DFT results

According to GGA-PBE, Pd4ZrCaSb2 in #166 (at p = 2 GPa) has a computed energy band gap of 0.00 eV. At the GGA-PBE level, a 2D sheet of Bi2OS2 shows an a of 3.965 angstrom, a mean distance to the closest neighbouring atom of 2.519 angstrom and a thickness d from the bottommost to the topmost atom of 11.33 angstrom. According to GGA-PBE, ordered HgSe0.5Te0.5 in #156 has a cell volume per atom of 33.9 Å3/atom. At the PW91 level, ordered Sr0.5Ba0.5ZrO3 in #123 (remark: doubtful: it includes the strain energy of another functional's geometry) shows a ΔH_f of -3.39 eV per atom. At the GGA-PBE level, SnMo2HfO8 in #115 shows a total magnetic moment per atom of 0.33 μ_B/atom. At the GGA-PBE level, BiSr3NaO6 in #167 (+2.4% strain along [1-100], no Poisson relaxation) shows a mean distance to the closest neighbouring atom of 2.278 angstrom, a shortest bond length from Na to its first coordination sphere of 2.471 angstrom and a d_max from Na to its first coordination shell of 2.512 angstrom. At the GGA-PBE level, TiGe in #194 shows an electronic DOS in a window of about ±0.2 eV centered on the Fermi energy of 0.288 states/eV per atom and a Fermi velocity averaged over the Fermi surface of 3.053 10⁵ m/s. According to r²SCAN, ordered Zr0.5Hf0.5C in #59 has a ΔH_f of -1.12 eV per atom. At the EAM (force field) level, NiAlMo2 in #25 (at p = 8 GPa) shows a cell volume per atom of 14.6 Å3/atom. At the GFN1-xTB (tight binding) level, ordered Si0.5Ge0.5 in #40 (uniaxial strain ε = +1% along [010]) shows an E_strain of 0.568 meV atom⁻¹ and a stress along the uniaxial loading direction (positive for tension) of 0.790 GPa. At the GFN1-xTB (tight binding) level, ReMo2WS8 in #25 (remark: doubtful: the average over energy may be far from the value at the Fermi level itself, and can even change the other way) shows an electronic DOS in a window of about ±0.4 eV centered on the Fermi energy of 0.233 states/eV per atom. At the PET-OMat-S (machine-learned potential) level, Sn3TiS4Te4 in #160 shows a bulk modulus B of 31 GPa. According to GGA-PBEsol, δ-MoN in #186 (uniaxial strain ε = -3% along [0001]) has a mean transverse strain ε_trans of 1.045 %. According to SevenNet-l3i5 (machine-learned potential), CaLi2GeO4 in #121 (under biaxial strain of -1.5% in the (001) plane) has an E_strain of 2.027 meV atom⁻¹ and an average in-plane stress (tensile positive) of -1.825 GPa. At the PET-OMat-S (machine-learned potential) level, Bi2Mg2Ca in #164 shows a cell volume per atom of 30.9 Å3/atom. As measured, it has a volume of 29.57 Å³/atom (173 K, diffraction). According to PBE+D3(BJ), ordered Hf0.75Zr0.25S1.5Se0.5 in #8 has a cell volume per atom of 22.3 Å3/atom. According to MS2, ZrSiO4 in #125 has a computed energy band gap of 3.85 eV. Experiment gives ZrSiO4 (phase not stated) a band gap of 6.5 eV (approximate). At the GGA-PBE level, GaAgLu2 in #123 (at p = 6 GPa) shows an electronic DOS in a window of about ±0.2 eV centered on the Fermi energy of 0.544 states/eV per atom. At the r²SCAN level, NbMoS4 in #65 shows a cell volume per atom of 19.4 Å3/atom. At the r²SCAN level, Ni5S8 in #12 (under biaxial strain of +2% in the (001) plane) shows an electronic DOS in a window of about ±0.4 eV centered on the Fermi energy of 0.549 states/eV per atom. According to PET-OMAD-S (machine-learned potential), Ag in #166 (uniaxial strain ε = -1.5% along [1-100]) has an E_strain of 1.608 meV atom⁻¹ and a stress along the uniaxial loading direction (positive for tension) of -2.020 GPa. At the GGA-PBEsol level, beta-AlNi (uniaxial strain ε = -0.8% along [001]) shows a computed energy band gap of 0.00 eV. Measurements on unstrained AlNi (CsCl structure, Pm-3m) find a band gap of 0 eV (metallic, no gap). At the r²SCAN level, NbZrHfN3 in #107 (under biaxial strain of +1% in the (001) plane) shows a cell volume per atom of 11.7 Å3/atom. According to r²SCAN, ordered PbZr0.5Hf0.5O3 in #99 has an electron effective mass m* of 0.33 m_e. According to GGA-PBE, a 2D sheet of SnMoS4 (same cell size and shape as VSnS4) has a mean distance to the closest neighbouring atom of 2.445 angstrom, a thickness d from the bottommost to the topmost atom of 2.924 angstrom and an average of the 6 shortest interatomic distances from the Mo site of 2.434 angstrom. According to GGA-PBEsol, cubic RuCaO3 has an electronic DOS in a window of about ±0.2 eV centered on the Fermi energy of 0.554 states/eV per atom and a spin polarisation in the vicinity of the Fermi level of 8.79 %. According to GGA-PBE, InSc2N3 in #12 (C2/m ordered phase, 44% dissimilar pairs) has a cell volume per atom of 12.0 Å3/atom. According to MACE-MPA-0 (machine-learned potential), TiSiO4 in F-43m (on the lattice of SnSiO4) has a shear modulus (VRH average) of 28.81 GPa, a Young's modulus (Voigt–Reuss–Hill average) of 75.83 GPa, a C11 of 94.71 GPa, a C12 of 55.77 GPa, a C44 of 37.46 GPa and a ν_H of 0.316. According to GGA-PBE, Zn2SSe in P3m1 (+4.5% uniaxial strain along [11-20], other dimensions held) has an E_strain of 12.31 meV atom⁻¹ and a stress along the uniaxial loading direction (positive for tension) of 4.206 GPa. At the LDA level, LiICl2 in R-3m shows an average ε_∞ of 3.407 and a directionally averaged long-wavelength refractive index of 1.846. According to r²SCAN, Mg2GeZnS4 in #99 (+3% shear deformation between [100] and [001]) has a computed energy band gap of 0.00 eV. At the PBE+D3(BJ) level, KLuSn2O6 in P4/mmm shows a cell volume per atom of 13.3 Å3/atom.